Simulation summary

With PBE+D3(BJ), we obtain for Pt2SnS6 [P-3m1] a bulk modulus B of 50 GPa.
Calculations on cubic potassium fluorosilicate with r2SCAN yield a cell length a of 8.017 angstrom, a mass per unit volume of 2.840 g/cc and an average nearest-neighbor distance ⟨dNN⟩ of 1.956 angstrom. In experiments on it, a = 8.134 Å (298 K, diffraction) and the density is 2.665 g/cm³ (cubic, 290 K).
With optB88-vdW, we obtain for RuTiSr2O6 [P4/mmm] (under biaxial strain of -1.5% in the (001) plane) a computed Eg of 0.0 eV.
With PBE+D3(BJ), we obtain for PtSeTe [P3m1] (P3m1 atomic arrangement with 75% mixed pairs) a DOS near EF (about ±0.4 eV) of 0.346 states/eV per atom and an E_rel (reference: P-3m1 ordering, 50% unlike pairs) of -5.498 meV/atom.
Calculations on NbTiCN [P4/mmm] with PET-OMat-S (machine-learned potential) yield a lowest optical phonon frequency at Γ (imaginary shown as negative) of 231.5 1/cm.
With PBE, we obtain for Na6SbBi [P-6m2] (+0.5% strain applied along the [1-100] axis) a strain energy of 0.070 meV/atom and a tension-positive uniaxial stress of 0.146 GPa.
Calculations on Si6GeSn5 [Cm] with LDA yield a θD from the mean sound velocity of 310.0 K.
Calculations on an isolated sheet of cadmium sulphide with r2SCAN yield an electron affinity (EA) of 4.2 eV.
With PBE, we obtain for SnBi2CaO6 [R-3] (under biaxial strain of +1.5% in the (0001) plane) a cell length a of 6.190 angstrom, a length of lattice vector c of 14.42 angstrom, a mass per unit volume of 7.001 g/cc, an average nearest-neighbor distance ⟨dNN⟩ of 2.178 angstrom, a distance from oxygen to the closest atom in its first coordination shell of 2.111 angstrom and a longest center-to-vertex distance in the O coordination polyhedron of 2.547 angstrom.
Calculations on an isolated sheet of bismuth(III) selenide with WC yield a valence band maximum below the vacuum level of 6.0 eV.
With AM05, we obtain for Hf3CN2 [C2/m] a DOS near EF (about ±0.4 eV) of 0.258 states/eV per atom.
With GW (G0W0@PBE), we obtain for B1 magnesium selenide (under biaxial strain of -1.2% in the (111) plane) a computed direct band gap of 3.978 eV. As measured, unstrained MgSe (zinc blende, F-43m) has a band gap of 4.05 eV (300 K).